DFT-HSE06 gives MnSn2TaO8 (space group Imm2) a max. atomic spin moment ms of 3.577 μ_B.
PBEsol+U gives Li4MnVP3O12 (space group P1) a max. atomic spin moment ms of 4.630 μ_B.
DFT-r2SCAN gives Fe2Te3O12 (space group P2_1/c) (remark: not the ground state) a max. atomic spin moment ms of 4.062 μ_B.
LDA+U predicts that the cesium indium vanadium chloride CsInVCl6 (space group P312) (up-up-down-down magnetic structure) has a max. atomic spin moment ms of 2.376 μ_B and a total energy difference ΔE relative to the FM-initialised state of -0.012 meV per V atom.
DFT-HSE06 predicts that the manganese selenide MnSe (space group P6_3/mmc) (90° spin spiral) has a max. atomic spin moment ms of 4.325 μ_B.
DFT-HSE06 predicts that the iron hafnium fluoride FeHfF6 (space group R-3) has a max. atomic spin moment ms of 3.753 μ_B.
DFT-r2SCAN predicts that LiFeBr2I2 (space group C2) has a max. atomic spin moment ms of 3.801 μ_B.
DFT (LDA) predicts that the sodium scandium chromium selenide Na2ScCrSe4 (space group P2/m) (all spins aligned parallel) has a max. atomic spin moment ms of 2.800 μ_B.
DFT-HSE06 predicts that NbMoF6 (space group Fm-3m) has a max. atomic spin moment ms of 2.473 μ_B.
PBEsol+SOC predicts that the chromium boride CrB2 (space group Cmmm) (moments alternating up-down-up-down) has a max. atomic spin moment ms of 1.152 μ_B, a largest magnitude of the atomic orbital moment μL of 0.021 μ_B and an E − E(FM start) of -26.11 meV per Cr atom. When CrB2 (hexagonal C32 (AlB2-type), P6/mmm) is measured, the ordered moment is 0.5 μB (single crystal, for Cr, neutron scattering).
SOGGA gives the iron aluminum oxide Fe6Al2O (space group Fm-3m) (all spins aligned parallel) a max. atomic spin moment ms of 1.331 μ_B.
PBEsol+U+SOC gives Ni2SiO4 (space group Fd-3m) (uniaxial strain ε = -1.5% along [111]) a max. atomic spin moment ms of 1.781 μ_B and a largest magnitude of the atomic orbital moment μL of 0.195 μ_B. In the lab, unstrained Ni2SiO4 (Pnma) shows an ordered moment of 2.08 μB (for Ni, 2 K, neutron powder diffraction).
r2SCAN-L gives the strontium osmium fluoride SrOsF6 (space group R-3) a max. atomic spin moment ms of 1.567 μ_B.
PBEsol+SOC predicts that the cesium rubidium gadolinium oxide CsRb3Gd4O8 (space group R-3m) has a max. atomic spin moment ms of 6.730 μ_B and a largest magnitude of the atomic orbital moment μL of 0.020 μ_B.
DFT-HSE06 predicts that the magnesium zinc vanadium oxide Mg3ZnV2O8 (space group R-3m) has a max. atomic spin moment ms of 1.094 μ_B.
r2SCAN+rVV10 gives the cesium manganese chloride Cs3MnCl5 (space group I4/mcm) a max. atomic spin moment ms of 4.373 μ_B.
optPBE-vdW predicts that Ag2FeCuP2O8 (space group P-4) (uniaxial strain ε = +3% along [001]) has a max. atomic spin moment ms of 3.695 μ_B.
DFT-PBEsol gives the manganese copper germanide Mn2CuGe (space group P4/mmm) (up-up-down-down magnetic structure) a max. atomic spin moment ms of 2.546 μ_B, an energy relative to the solution from a ferromagnetic initial guess of 66.57 meV per Mn atom and a density of states within about 0.4 eV of the Fermi energy of 0.784 states/eV per atom.
HSE06+D3(BJ) predicts that CuS2C2O6F6 (space group P-1) (uniaxial strain ε = -1.5% along [010]) has a max. atomic spin moment ms of 0.815 μ_B.
TASK predicts that O (space group P4_2/mnm) (1.5 GPa) has a max. atomic spin moment ms of 0.841 μ_B.
HSE06+D3(BJ) predicts that V2Nb2S5Se3 (space group Pm) has a max. atomic spin moment ms of 1.678 μ_B.
PBEsol+U predicts that LaMnSbO6 (space group P312) has a max. atomic spin moment ms of 2.898 μ_B.
r2SCAN+SOC predicts that C12H11Cl3CoN6 (space group P-1) (1 GPa) has a max. atomic spin moment ms of 2.556 μ_B and a largest magnitude of the atomic orbital moment μL of 0.088 μ_B.
DFT-HSE06 predicts that the vanadium titanium oxide V2Ti2O7 (space group Fd-3m) (remark: doubtful: two programs disagree under PBEsol) has a max. atomic spin moment ms of 1.928 μ_B.